First-principles data

rhombohedral ferrous chloride (space group R-3m)
functional: DFT (PBEsol)
density of states within about 0.2 eV of the Fermi level: 0.758 states/eV per atom
mean Fermi velocity: 1.598 10⁵ m/s
spin polarisation near the Fermi level: -100 %
largest spin moment on one atom: 3.422 μB
measured: ordered moment 4.4 μB (hexagonal, for Fe, neutron diffraction)

tetragonal Sr3FeMoO7 (space group I4mm)
functional: PBE+U
lattice constant a: 4.005 Å
lattice constant c: 20.78 Å

trigonal PbGe2Te3 (space group P-3m1)
functional: PET-MAD-S 1.6 (machine-learned potential)
volume: 29.4 Å³ per atom

AgMnO2 (space group Cmcm), +1% biaxial strain in the (001) plane
functional: DFT (PBEsol)
lattice constant a: 2.917 Å
lattice constant b: 5.521 Å
lattice constant c: 12.29 Å
density: 6.535 g/cm³
mean distance to the nearest neighbour: 1.971 Å
shortest distance from Ag to its first shell of neighbours: 2.074 Å

cubic thorium monosilicide (space group Pm-3m)
functional: MACE-MPA-0 (machine-learned potential)
energy relative to the Pnma structure: 277.6 meV/atom

delafossite AgInO2 (space group R-3m)
functional: HSE06@PBE
computed smallest direct gap: 2.546 eV
measured: smallest direct gap 3.0 eV (3-layer polytype, powder, diffuse reflectance)

InGa2Al3N6 (space group Cm), +1% uniaxial strain along [001]
functional: DFT-LDA
computed band gap: 1.98 eV

monoclinic Pd2Ni5 (space group C2/m), FM state
functional: DFT (PBEsol)
formation energy: 0.04 eV per atom

monoclinic TaNb2C3 (space group C2/m), C2/m ordered phase, 50% dissimilar pairs
functional: DFT (PBE)
remark: doubtful: it includes the strain energy of another functional's geometry
energy relative to the C2/m order with 44% unlike pairs: -0.081 meV/atom

aluminum nitride, ε_[0001] = +1%, uniaxial
functional: DFT (PBEsol)
mean transverse strain: -0.201 %

Ag3Ga3Se2STe3, sheet
functional: DFT (PBEsol)
remark: doubtful
work function: 5.22 eV

tetragonal BZrN2Cl (space group I-4m2)
functional: vdW-DF-cx
computed smallest direct gap: 2.724 eV

cubic Sm3Ni6Ga2 (space group Im-3m)
functional: DFT (PBE)
volume: 16.5 Å³ per atom
measured: volume 16.45 Å³/atom (diffraction)

ScNbS4 (space group P2/m), +2.25% biaxial strain in the (100) plane
functional: DFT-LDA
density of states within about 0.2 eV of the Fermi level: 0.129 states/eV per atom

orthorhombic Ba3Al2Si2 (space group Immm), under biaxial strain of +3% in the (010) plane, other dimensions fixed
functional: DFT (PBE)
computed band gap: 0.00 eV

monoclinic AlAg (space group C2/m), lattice parameters set to AlCu values
functional: DFT (PBE)
density of states within about 0.2 eV of the Fermi level: 0.174 states/eV per atom

Cs3MgCo2F9 (space group P63/mmc)
functional: r2SCAN meta-GGA
magnetic moment: 0.40 μB per atom

orthorhombic BaCaTi2O6 (space group Imm2), ε_[100] = -1%, uniaxial
functional: SevenNet-0 (machine-learned potential)
energy relative to the unstrained cell: 0.748 meV/atom
uniaxial stress, positive in tension: -1.882 GPa

cubic lanthanum aluminate (space group Pm-3m), ε_[110] = -1.5%, uniaxial
functional: DFT (PBEsol)
computed smallest direct gap: 3.369 eV
measured: unstrained LaAlO3 (R-3c): band gap 5.6 eV (single crystal, optical measurement)

hexagonal ordered W0.5Mo0.5N (space group P63/mmc), ε_[1-100] = +2%, uniaxial
functional: DFT (PBEsol)
density of states within about 0.2 eV of the Fermi level: 0.360 states/eV per atom
uniaxial stress, positive in tension: 9.967 GPa

trigonal GaAl2PAs2 (space group P3m1), 2 GPa
functional: r2SCAN meta-GGA
volume: 21.6 Å³ per atom

monoclinic lithium magnesium germanate (space group C2/m)
functional: rigid-ion Morse (force field)
shear modulus (Hill average): 60.65 GPa
Young's modulus (Hill average): 158.3 GPa

orthorhombic vanadium dioxide (space group Pmc21), +3% biaxial strain parallel to (001)
functional: revTPSS
remark: not the ground state
computed band gap: 0.33 eV
measured: unstrained VO2 (monoclinic M1, P21/c): band gap 0.6 eV

3C-SiC (space group F-43m)
functional: DFT (PBE)
energy relative to the P3m1 structure: -458.2 meV/atom